First-principles data

compound & space group & system & theory & remark & result & observed \\
\hline
CdZnSb3I & Cc & - & DFT (LDA) & without LO-TO splitting & highest phonon wavenumber at q = 0 (without LO–TO splitting) 205 cm⁻¹ & - \\
tetragonal IrCu & P4/mmm & (110) surface, 15.0 Å thin film & DFT (r2SCAN) & doubtful: it includes the strain energy of another functional's geometry & specific surface energy 2.32 J m⁻² & - \\
orthorhombic GeSiO₄ & C222₁ & (110) surface, 10.0 Å thin film & DFT-PBEsol & - & E_vac − E_VBM 8.08 eV & - \\
monoclinic ReW₂MoTe₈ & Pm & - & PET-OMat-S (machine-learned potential) & doubtful: it includes the strain energy of another functional's geometry & formation energy per atom -0.10 eV atom⁻¹ & - \\
B2 cesium iodide & - & - & DFT-PBEsol & - & a-axis length 4.513 Å; volumetric mass density 4.693 g/cm^3; average nearest-neighbor distance 3.909 Å; shortest nearest-neighbor distance 3.909 Å & a = 4.57 Å (298 K), density 4.525 g/cm³ (CsCl structure) \\
Hf3ZrO8 & Pmm2 & neutral Cu interstitial, 24-atom cell, from the pure elements & DFT-PBEsol & - & formation energy E_f 5.65 eV & - \\
L12 Fe3Ni & Pm-3m & - & PW91 & - & total magnetic moment per atom 2.01 μB per atom & - \\
monoclinic InGaAl₂O₆ & Cm & neutral vacant O site (next to 1 Ga), relative to the pure elements, supercell of 30 atoms & MACE-MPA-0 (machine-learned potential) & - & formation energy E_f 4.20 eV & - \\
cubic Al₃GaP₄ & P4̄3m & neutral vacant Al site, relative to the pure elements, supercell of 32 atoms & r²SCAN+D4 & doubtful & formation energy E_f 5.49 eV & - \\
Bi3SbSe2Te4 & Cm & sheet, 1 layer & SevenNet-0+D3(BJ) (machine-learned potential) & - & formation energy per atom -0.19 eV atom⁻¹ & - \\
trigonal TiMoS₂Se₂ & P3m1 & neutral Ti on the Mo site, relative to the pure elements, supercell of 24 atoms & DFT (LDA) & doubtful: it includes the strain energy of another functional's geometry & formation energy E_f -0.60 eV & - \\
In2Ga2S3Te & Cm & sheet, 1 layer & DFT (LDA) & - & conduction band minimum below the vacuum level 4.59 eV & - \\
orthorhombic Hg₃ZnS₄ & Amm2 & - & DFT-PBEsol & - & average volume per atom 23.8 Å3/atom & - \\
trigonal InGaSb₂ & P3m1 & substitutional Zn impurity at the In site, substitution level 1/9 & PET-OMat-S (machine-learned potential) & - & substitutional energy 0.13 eV & - \\
orthorhombic GeHf₂O₆ & C222 & - & DFT-PBEsol & - & me* 0.64 m₀ & - \\
tetragonal In₅PAs₄ & I4̄ & (100) surface, 19.1 Å thin film & rev-vdW-DF2 & - & conduction band minimum below the vacuum level 3.97 eV & - \\